GeSi3 in Pmm2 (at 1 GPa) was studied in DFT-PBEsol, where its average volume per atom equals 20.5 Å³ per atom. As measured, Ta2O5 (Amm2) has a band gap of 4.0 eV (powder, diffuse reflectance). Ta2O5 in I4/mmm was studied in optB88-vdW, where its calculated lowest direct bandgap equals 1.689 eV. Within PBE+D3(BJ), an isolated sheet of Mo2Zr2Se3Te5 (remark: doubtful) is found to have an electron work function of 4.59 eV. Within DFT-PBE, Sn3Ge3Si2 in P3m1 is found to have a DOS within ~0.2 eV of E_F of 0.065 states/eV per atom. Ta5TiC3Si3 in Cm was studied in PET-OMAD-S (machine-learned potential), where its G_H equals 72.24 GPa and its isotropic Young's modulus in the Voigt–Reuss–Hill (VRH) scheme equals 193.3 GPa. Re2CuAl in Pmmm was studied in RPBE (remark: doubtful: it includes the strain energy of another functional's geometry), where its E_f equals 0.27 eV/atom. In the lab, Te (P3221) at ambient pressure shows a highest zone-centre phonon of 142 cm⁻¹ (Raman). trigonal tellurium (at 2 GPa) was studied in PBE+D3 (remark: without LO-TO splitting), where its maximum zone-center phonon frequency (no LO-TO splitting) equals 127 cm⁻¹. In the lab, Cu (Fm-3m) shows a bulk modulus of 133 GPa (fcc). fcc copper was studied in DFT-PBE, where its bulk modulus equals 139 GPa.